- MnNi (P4/mmm): DFT (r2SCAN) E_coh 4.23 eV/atom
- KDP-type NH6AsO4: DFT-PBEsol ε_∞ 2.57
- cubic CeOs4P12 (#204): r2SCAN0 calculated band gap 0.0 eV [experimental value: optical gap 0.3 eV (filled skutterudite, optical)]
- rock-salt SrSe (Fm-3m): MS2 E_form -2.2 eV/atom [experimental value: formation enthalpy -385.8 kJ/mol (298 K)]
- alpha-LiIO3: HSE06+D3 E_form -1.0 eV/atom [experimental value: formation enthalpy -120.31 kcal/mol (298 K)]
- A15 Mo3Al (Pm-3n): rev-vdW-DF2 a 4.947 Å [experimental value: a = 4.95 Å (A15)]
- CuSCN (Pbca): revTPSS volume per atom 16 Å^3/atom [experimental value: volume 16.53 Å³/atom (diffraction)]
- rhombohedral B4C: DFT (r2SCAN) E_form 0.0 eV/atom [experimental value: formation enthalpy -71.13 kJ/mol (298 K)]
- rock-salt SmTe (#225), 4f electrons in the valence: DFT-PBEsol spin magnetic moment of Sm 5.73 μB
- vuorelainenite (MnV2O4): revPBE net magnetic moment μ 0.1 μB per atom [experimental value: saturation moment per atom 0.3 μB (spinel, 4.2 K)]
- braunite (Mn7SiO12): DFT (LDA) isotropic shear modulus 73.1 GPa, isotropic Young's modulus 195 GPa, isotropic transverse contraction ratio 0.330, single-crystal elastic constant C11 266 GPa, single-crystal elastic constant C12 145 GPa, single-crystal elastic constant C13 149 GPa
- FeGe(OH)6 (P1): optB86b-vdW net magnetic moment μ 0.3 μB per atom
- cubic YPtSb (#216): hybrid DFT (HSE06) calculated band gap 0.9 eV [experimental value: band gap 0.16 eV (high-temperature resistivity)]
- K3Nb2AsSe11 (Cc): vdW-DF2 E_form -0.8 eV/atom
- pyrite FeS2 (Pa-3), on the r2SCAN structure: hybrid DFT (HSE06) calculated direct band gap 2.23 eV
- monoclinic TlGaSe2: HSEsol E_form -0.7 eV/atom
- orthorhombic Ba2BiFeS5 (#62): DFT (r2SCAN) spin magnetic moment of Fe 3.48 μB [experimental value: ordered moment 3.78 μB (for Fe, at a low temperature, by neutron diffraction, on a powder)]
- orthorhombic PdS2: r2SCAN+D3 E_form -0.3 eV/atom [experimental value: formation enthalpy -81 kJ/mol (298 K, thermochemical tables)]
- C14 TiCr2 (#194): B3LYP spin magnetic moment of Ti 0.22 μB, spin magnetic moment of Cr 1.43 μB
- L21 Ni2VGa: RPBE a 5.853 Å [experimental value: a = 5.806 Å (diffraction)]
- orthorhombic BaV2O5(SeO3) (#62): PBE+D3 calculated band gap 1.9 eV [experimental value: band gap 2.13 eV (powder, UV-vis diffuse reflectance)]
- filled skutterudite CeRu4Sb12: optB86b-vdW volume per atom 24 Å^3/atom
- orthorhombic Tl3PS4 (#62), on the r2SCAN+rVV10 structure: an optimally tuned hybrid with spin-orbit coupling calculated direct band gap 2.77 eV [experimental value: band gap 2.0 eV (from S K emission and absorption edges, error 0.2 eV, X-ray emission and absorption)]
- tetragonal PbTiO3 (P4mm): hybrid DFT (HSE06) calculated direct band gap 3.98 eV
- δ-YH2 (#225): revPBE+D3 E_form -0.8 eV/atom [experimental value: formation enthalpy -226 kJ/mol]
- β-RuP4: optB86b-vdW volume per atom 16 Å^3/atom [experimental value: volume 15.44 Å³/atom (diffraction)]
- orthorhombic BaYb2CuO5 (#62): revPBE spin magnetic moment of Yb 0.70 μB, spin magnetic moment of Cu 0.29 μB
- orthorhombic CsVO3 (#57): revTPSS a 5.556 Å, b 12.513 Å, unit cell dimension c 5.817 Å [experimental value: a = 5.393, b = 12.249, c = 5.786 Å (diffraction, on the paper's own axes)]
- sodalite-type Ca4Al6WO16 (#217): revTPSS volume per atom 15 Å^3/atom [experimental value: volume 14.85 Å³/atom (diffraction)]
- orthorhombic Cs4Ge(P2Se6)2 (#29): r2SCAN-L a 14.639 Å, b 7.702 Å, unit cell dimension c 24.968 Å [experimental value: a = 14.327, b = 7.62, c = 24.63 Å (293 K, diffraction, on the paper's own axes)]
- D022 VPt3 (I4/mmm): RPBE (remark: in its own antiferromagnetic order) net magnetic moment μ 0.0 μB per atom [experimental value: saturation moment per atom 0.025 μB (4.2 K, high-field magnetization to 150 kOe)]
- trigonal PtSe2 (#164): SCAN a 3.697 Å, unit cell dimension c 5.797 Å [experimental value: a = 3.724, c = 5.062 Å (trigonal, C6)]